DFT results

Formula	Space group	Theory	Rigidity modulus μ of the isotropic aggregate [GPa]	Isotropic modulus of elasticity E [GPa]	ν_iso	Elastic stiffness c11 [GPa]	Elastic stiffness c12 [GPa]	Elastic stiffness c13 [GPa]	experiment
hexagonal tungsten monocarbide	P-6m2	vdW-DF-cx	292	705	0.209	726	244	185	shear modulus = 270 GPa (298 K), Young's modulus = 700 GPa (single crystal, whisker, along its axis), Poisson's ratio = 0.22 (hexagonal), C11 = 720 GPa (single crystal), C12 = 254 GPa (single crystal, ultrasonic pulse-echo), C13 = 267 GPa (single crystal)
chromium gallium carbide (Cr2GaC)	P6_3/mmc	r2SCAN0	103	250	0.213	301	92.1	61.9	-
C54-titanium disilicide	-	BEEF-vdW	115	274	0.189	323	29.0	83.3	shear modulus = 115 GPa, Young's modulus = 270 GPa (orthorhombic), Poisson's ratio = 0.24
hexagonal pentatitanium trisilicide	-	HSE06+D3	125	304	0.211	359	136	60.3	shear modulus = 96 GPa (single crystal, Hill average of elastic constants measured by resonance), Young's modulus = 234 GPa (single crystal, Hill average of elastic constants measured by resonance), Poisson's ratio = 0.22 (hexagonal D88 (Mn5Si3 type), single crystal, derived from measured single-crystal elastic constants), C11 = 285 GPa (hexagonal Ti5Si3, 298 K), C12 = 106 GPa (single crystal, rectangular parallelepiped resonance), C13 = 53.4 GPa (single crystal, rectangular parallelepiped resonance)
rhombohedral BFO	R3c	GGA-PBEsol	36.5	99.1	0.356	222	135	59.5	C11 = 215 GPa (by acoustic pump-probe spectroscopy, on a single crystal)
hcp Dy	P63/mmc	r²SCAN	26.4	65.5	0.240	78.0	25.9	22.1	shear modulus = 25.4 GPa (hcp), Young's modulus = 63.1 GPa (derived from other measured elastic data), Poisson's ratio = 0.245 (A3 (hcp)), C11 = 74.66 GPa (hexagonal, single crystal, 298 K), C12 = 25.5 GPa (hexagonal, single crystal, 298 K), C13 = 22.33 GPa (hexagonal, single crystal, 298 K)
hexagonal CrH	P63/mmc	BLYP	133	334	0.253	382	157	134	-
bütschliite K2Ca(CO3)2	-	rVV10	23.4	61.6	0.316	132	44.4	34.8	-
CsCl-type TiFe	-	OFR2	114	289	0.271	426	104	104	C11 = 310 GPa (B2 (CsCl type), ultrasonic resonance and velocity), C12 = 86 GPa (B2 (CsCl type), ultrasonic resonance and velocity)
calcium difluoride (CaF2)	Fm-3m	RPBE	32.6	84.1	0.289	139	29.9	29.9	shear modulus = 40.9 GPa (polycrystal), Young's modulus = 99 GPa (polycrystal), Poisson's ratio = 0.28 (single crystal, typical value), C11 = 164 GPa, C12 = 44.01 GPa (single crystal)
B4 zinc(II) oxide	-	B3LYP	49.9	133	0.338	208	111	93.3	shear modulus = 44.2 GPa, Young's modulus = 129 GPa (approximate, value used for microwire), Poisson's ratio = 0.357 (zincite, polycrystal, 298 K, 99% dense, ultrasonic interferometry), C11 = 209.7 GPa (zincite, single crystal, 298 K), C12 = 121.1 GPa (single crystal), C13 = 105.1 GPa (zincite, single crystal, 298 K)
Ti4Ni2O	Fd-3m	r²SCAN	99.7	250	0.255	300	106	106	Ti4Ni2O (phase not stated): Young's modulus = 261.9 GPa (reaction phase in brazed joint, nanoindentation)
srebrodolskite (dicalcium ferrite)	-	LAK	59.1	155	0.308	208	92.0	93.8	-
chalcopyrite ZnSnAs2	I-42d	vdW-DF3-opt2	30.8	78.2	0.269	82.6	43.1	42.6	Young's modulus = 97.7 GPa
thenardite-type cadmium orthosilicate	-	r2SCANh	47.0	126	0.342	200	70.0	140	-
face-centered cubic metallic rhodium	-	LAK	131	329	0.255	355	157	157	shear modulus = 147 GPa (fcc, 298 K, annealed), Young's modulus = 386 GPa (fcc), Poisson's ratio = 0.26 (fcc, 293 K), C11 = 413 GPa (single crystal), C12 = 194 GPa (single crystal)